Simulation summary

[PBE+D3(BJ)] Hg3S2Se (C2): a = 7.352 Å, lattice constant b = 4.192 Å, lattice parameter c = 9.593 Å, D_calc = 8.368 g cm⁻³, average nearest-neighbor distance = 2.427 Å, β (conventional cell) = 90.72 degrees
[LDA] VNbTaN3 (P3m1): a = 2.851 Å, lattice parameter c = 8.281 Å, D_calc = 10.45 g cm⁻³, average nearest-neighbor distance = 2.132 Å, distance from vanadium to the closest atom in its first coordination shell = 2.083 Å, longest V bond length in the first coordination shell = 2.090 Å
[GGA-PBEsol] Zn2CdMg3O6 (Cm), +3% uniaxial strain along [010]: a = 17.11 Å, lattice constant b = 3.406 Å, lattice parameter c = 5.191 Å, D_calc = 4.524 g cm⁻³, average nearest-neighbor distance = 1.988 Å, distance from zinc to the closest atom in its first coordination shell = 1.967 Å
[GGA-PBE] β-TaNO (P21/c), -2.4% uniaxial strain along [001]: a = 5.023 Å, lattice constant b = 5.098 Å, lattice parameter c = 5.096 Å, D_calc = 10.89 g cm⁻³, average nearest-neighbor distance = 2.038 Å, distance from nitrogen to the closest atom in its first coordination shell = 2.061 Å [measured: TaNO (baddeleyite (monoclinic), P21/c): a = 4.967, b = 5.035, c = 5.183 Å (300 K, powder XRD, on the paper's own axes)]
[GGA-PBEsol] SnTiSr2O6 (P4/mmm), at 5 GPa: a = 5.572 Å, lattice parameter c = 3.956 Å, D_calc = 5.920 g cm⁻³, average nearest-neighbor distance = 2.110 Å, distance from oxygen to the closest atom in its first coordination shell = 1.920 Å, longest O bond length in the first coordination shell = 2.020 Å
[r²SCAN] BiInAg (Imm2), -1% uniaxial strain along [010]: a = 3.212 Å, lattice constant b = 4.322 Å, lattice parameter c = 10.83 Å, D_calc = 9.537 g cm⁻³, average nearest-neighbor distance = 3.116 Å, distance from bismuth to the closest atom in its first coordination shell = 3.212 Å
[PBE+U] Zr2MnO5 (Cmcm): a = 4.007 Å, lattice constant b = 10.58 Å, lattice parameter c = 10.79 Å
[GGA-PBEsol] Pb2SnTiO6 (P4mm), at 6 GPa: a = 3.957 Å, lattice parameter c = 7.999 Å, D_calc = 8.974 g cm⁻³, average nearest-neighbor distance = 2.071 Å, distance from tin to the closest atom in its first coordination shell = 1.993 Å, longest Sn bond length in the first coordination shell = 2.161 Å
[GGA-PBEsol] Na3SbS3 (R3c), at 2 GPa: a = 11.43 Å, lattice parameter c = 7.747 Å, D_calc = 3.261 g cm⁻³, average nearest-neighbor distance = 2.603 Å, distance from antimony to the closest atom in its first coordination shell = 2.464 Å, longest Sb bond length in the first coordination shell = 2.464 Å
[r²SCAN] Zn3Hg3SeTe5 (P3m1): a = 4.420 Å, lattice parameter c = 21.96 Å, D_calc = 6.769 g cm⁻³, average nearest-neighbor distance = 2.677 Å
[GGA-PBE] NbTi6N7 (R-3m), -1.5% uniaxial strain along [0001]: a = 3.028 Å, lattice parameter c = 51.25 Å, D_calc = 5.852 g cm⁻³, average nearest-neighbor distance = 2.124 Å, distance from titanium to the closest atom in its first coordination shell = 2.109 Å, longest Ti bond length in the first coordination shell = 2.127 Å
[GGA-PBEsol] Ga4As3Sb (Cm): a = 15.16 Å, lattice constant b = 4.075 Å, lattice parameter c = 7.049 Å, D_calc = 5.385 g cm⁻³, average nearest-neighbor distance = 2.476 Å, β (conventional cell) = 117.7 degrees